tetragonal copper iron selenide in P-42m by r2SCAN+rVV10 -> volume 20.8 Å³ per atom [experiment: CuFeSe2 (P-42c): volume 21.12 Å³/atom (diffraction)]
perovskite YTiO3 by rev-vdW-DF2 -> volume 11.5 Å³ per atom [experiment: volume 11.55 Å³/atom (293 K, diffraction)]